{"formula": "Al3PN2", "sg": "Cmc21", "case": "(110) surface, 10.1 Å film", "xc": "LDA", "calculated lowest direct bandgap [eV]": 2.412}
{"formula": "Fe2P", "sg": "P-62m", "xc": "r2SCAN", "remark": "doubtful", "density of states N(E) averaged over approximately E_F ± 0.4 eV [states/eV per atom]": 0.571, "near-E_F spin polarization [%]": -61.77}
{"formula": "tetragonal rutile SnO2", "case": "(001) slab, 6.4 Å thick", "xc": "LDA", "calculated lowest direct bandgap [eV]": 0.629, "measured": "bulk SnO2 (P42/mnm): band gap = 3.6 eV (300 K, optical)"}
{"formula": "Ti9WGe6", "sg": "Amm2", "case": "neutral Ti vacancy (site 1 of 4), 32-atom cell", "xc": "PBE", "density of states N(E) averaged over approximately E_F ± 0.4 eV [states/eV per atom]": 0.773}
{"formula": "SnGeN2", "sg": "Ima2", "xc": "r2SCAN", "calculated largest energy gap near the Fermi level [eV]": 0.938, "calculated energy gap between occupied and unoccupied states [eV]": 0.938}
{"formula": "Al4P3As", "sg": "R3m", "xc": "PBEsol", "ΔH_f [eV/atom]": -0.5}
{"formula": "WSSe", "case": "neutral W-on-S antisite defect in a sheet, 36-atom simulation cell, with respect to the elemental phases", "xc": "PBEsol", "formation energy E_f [eV]": 7.2}
{"formula": "Li4Zn4AsP3", "sg": "P-43m", "xc": "PBE", "remark": "doubtful", "mean clamped-ion dielectric constant": 10.52, "orientationally averaged refractive index in the long-wavelength limit": 3.243}
{"formula": "Ta2PdSe6", "sg": "C2/m", "case": "isolated sheet, number of layers: 1", "xc": "rev-vdW-DF2", "vacuum work function [eV]": 5.3}
{"formula": "Sc3In2N5", "sg": "Immm", "xc": "PBE", "remark": "doubtful: it includes the strain energy of another functional's geometry", "ΔH_f [eV/atom]": -1.0}
{"formula": "HfWS2Se2", "sg": "P3m1", "case": "neutral Se vacancy (next to 3 W), 24-atom simulation cell, with respect to the elemental phases", "xc": "r²SCAN+rVV10", "remark": "doubtful: it includes the strain energy of another functional's geometry", "formation energy E_f [eV]": 4.1}
{"formula": "WGeSi", "sg": "I4mm", "case": "(100) slab, 8.1 Å thick", "xc": "LDA", "density of states N(E) averaged over approximately E_F ± 0.2 eV [states/eV per atom]": 0.542}
{"formula": "MgO", "sg": "F-43m", "case": "(110) slab, 6.4 Å thick", "xc": "PBE", "calculated band gap E_g [eV]": 3.0, "measured": "bulk MgO (Fm-3m): band gap = 7.7 eV (direct, optical)"}
{"formula": "In2GaAlAs4", "sg": "Cm", "case": "(010) slab, 10.4 Å thick", "xc": "PBE", "remark": "doubtful: it includes the strain energy of another functional's geometry", "surface energy γ [J/m2]": 0.5}
{"formula": "NaSnN", "sg": "P63mc", "xc": "r²SCAN+D3(BJ)", "calculated largest energy gap near the Fermi level [eV]": 1.482, "calculated energy gap between occupied and unoccupied states [eV]": 1.482}
{"formula": "Ge2Si3", "sg": "Imm2", "case": "neutral Si vacancy (site 1 of 6), 30-atom supercell, Ge-rich conditions", "xc": "PBEsol", "remark": "doubtful: it includes the strain energy of another functional's geometry", "formation energy E_f [eV]": 3.6}